We ran r²SCAN on Ti₆Ge₃As₂ (Ibam) and found that its E_form is -0.8 eV atom⁻¹.
When Mg2SnSiN4 (I-42m) is calculated with Boltzmann equation in r2SCAN, the coherence fraction κ_C/(κ_P + κ_C) at 300 K from r2SCAN BTE calculations is 0.31 %, the ratio of κ_L in the most conductive direction to that in the least conductive at 300 K (Boltzmann transport, r²SCAN) is 1.27, the 300 K lattice thermal conductivity (LTC) in the lowest-κ direction from r2SCAN Boltzmann transport calculations is 41.86 W m-1 K-1, the average phonon broadening relative to mode frequency at 300 K from the BTE with the r2SCAN functional is 0.35 % and the κ_l,avg at T = 300 K (r²SCAN) is 49.3 W m-1 K-1.
We ran r2SCAN+U on K₂NaMnO₄ (Fddd) (remark: the magnetic order is undecided) and found that its maximum local magnetic moment is 1.54 μ_B, its saturation magnetization is 0.00 T and its energy advantage of parallel spin alignment over the best alternative arrangement is 0.0 meV per magnetic atom.
We ran r2SCAN+rVV10 on Cs₂CuNbTe₄ (Fddd) and found that its E_form is -0.8 eV atom⁻¹.
We ran DD-r2SCANH with spin-orbit coupling on SrCaLaBiO₆ (Pc) and found that its lowest direct band-to-band transition energy minus band gap in DD-r2SCANH is 0.23 eV.
When the (001) face of Na₅GaGe₂ (P2₁/m) is calculated with r²SCAN, the specific surface energy is 0.3 J/m².
We ran r2SCANh on MgFe₃Cr₈O₁₆ (P4̄m2) and found that its calculated bandgap is 1.9 eV.
When the (100) face of Ag₈GeS₆ (Pna2₁) is calculated with r²SCAN, the ionization potential is 5.5 eV.
When Zr₃SnN (Cmcm) is calculated with r²SCAN, the mean atomic volume is 18 A^3/atom.
When SrIn2O4 (P21/c) is calculated with r²SCAN, the net magnetic moment μ is 0.0 Bohr magnetons per atom.
We ran r²SCAN on mackinawite (FeS) (P4/nmm) (no spin) and found that its calculated bandgap is 0.0 eV. In the lab, FeS (hexagonal troilite, P-62c) shows a band gap of 0.04 eV.
When the (011̄5) face of Hg₃In₄S (R3̄m) is calculated with r2SCAN+rVV10, the specific surface energy is 0.5 J/m².